Calculated properties

Q: What does DFT-r2SCAN give for Al3B2As5 (space group Imm2) (+1.5% biaxial strain in the (100) plane) (remark: without LO-TO splitting)?
A: The highest-frequency Γ mode without LO–TO splitting is 583 cm⁻¹.

Task: estimate the MACE-MPA-0 (machine-learned potential) result for IrAl2 (space group No. 71) (remark: without LO-TO splitting).
Answer: highest-frequency Γ mode without LO–TO splitting 430 cm⁻¹

Q: What does DFT-PBEsol give for CsRb2MgCl5 (space group No. 71) (keeping the CsRb2MgBr5 lattice) (remark: without LO-TO splitting)?
A: The highest-frequency Γ mode without LO–TO splitting is 241 cm⁻¹.

Task: estimate the DFT-PBEsol result for CsScGeBr6 (space group No. 149) (at a pressure of 2 GPa) (remark: without LO-TO splitting).
Answer: highest-frequency Γ mode without LO–TO splitting 265 cm⁻¹

Q: What does PET-OMat-S+D3(BJ) (machine-learned potential) give for MgTe (magnesium telluride) (space group No. 166) (+1% [11-20] uniaxial strain) (remark: without LO-TO splitting)?
A: The highest-frequency Γ mode without LO–TO splitting is 260 cm⁻¹.

Q: What does DFT (LDA) give for BAl3P3As (space group No. 6) (remark: without LO-TO splitting)?
A: The highest-frequency Γ mode without LO–TO splitting is 634 cm⁻¹.

Q: What does HSEsol give for Mg3RhGa2 (space group No. 71) (remark: doubtful: it relaxed to a cell whose proportions differ from the given one's by over 8%; without LO-TO splitting)?
A: The highest-frequency Γ mode without LO–TO splitting is 299 cm⁻¹.

Q: What does rigid-ion Morse (force field) give for CaSn2O5 (space group C2/c) (remark: without LO-TO splitting)?
A: The highest-frequency Γ mode without LO–TO splitting is 833 cm⁻¹.

Q: What does SevenNet-l3i5 (machine-learned potential) give for HgSn2ZnSe4 (space group No. 12) (remark: doubtful: it relaxed to a cell whose proportions differ from the given one's by over 8%; without LO-TO splitting)?
A: The highest-frequency Γ mode without LO–TO splitting is 250 cm⁻¹.

Task: estimate the PET-OMAD-S (machine-learned potential) result for NaRbTeSe (space group No. 156) (remark: without LO-TO splitting).
Answer: highest-frequency Γ mode without LO–TO splitting 131 cm⁻¹

Q: What does MACE-MPA-0 (machine-learned potential) give for CdHgSTe (space group No. 160) (remark: without LO-TO splitting)?
A: The highest-frequency Γ mode without LO–TO splitting is 256 cm⁻¹.

Q: What does DFT-HSE06 give for La3ZnIn2 (space group P4/mmm) (+2.25% biaxial strain in the (001) plane) (remark: without LO-TO splitting)?
A: The highest-frequency Γ mode without LO–TO splitting is 112 cm⁻¹.

Task: estimate the DFT-r2SCAN result for Rb2GeCl2Br4 (space group No. 12) (remark: without LO-TO splitting).
Answer: highest-frequency Γ mode without LO–TO splitting 288 cm⁻¹

Q: What does DFT-PBEsol give for Cu2ScGaSe4 (space group No. 121) (remark: without LO-TO splitting)?
A: The highest-frequency Γ mode without LO–TO splitting is 271 cm⁻¹.

Task: estimate the r2SCAN+rVV10 result for TaGaSCl4 (space group C2) (remark: without LO-TO splitting).
Answer: highest-frequency Γ mode without LO–TO splitting 492 cm⁻¹

Task: estimate the DFT-r2SCAN result for beta-lead(IV) oxide ((110) biaxial strain, ε = +0.5%) (remark: without LO-TO splitting).
Answer: highest-frequency Γ mode without LO–TO splitting 631 cm⁻¹
Experimentally, unstrained PbO2 (P42/mnm) has a highest zone-centre phonon of 653 cm⁻¹ (Raman).